K5AuP2 (P63/mmc): calculated and measured properties

### Lattice constant a
| source | value | notes |
|---|---|---|
| HSE | 5.674 Å | calculated |
| GGA-PBEsol | 5.597 Å | calculated |
| expt. | 5.636 Å | single crystal, single-crystal X-ray diffraction |

### Lattice constant c
| source | value | notes |
|---|---|---|
| GGA-PBEsol | 18.6 Å | calculated |
| HSE | 18.76 Å | calculated |
| expt. | 18.716 Å | single crystal, single-crystal X-ray diffraction |

### Volume
| source | value | notes |
|---|---|---|
| r²SCAN+rVV10 | 31.61 Å³/atom | calculated |
| revPBE | 34.88 Å³/atom | calculated |
| PET-OMAD-S (machine-learned potential) | 31.64 Å³/atom | calculated |
| GGA-PBEsol | 31.54 Å³/atom | calculated |
| GGA-PBE | 33.25 Å³/atom | calculated |
| r²SCAN | 32.29 Å³/atom | calculated |
| expt. | 32.18 Å³/atom | diffraction |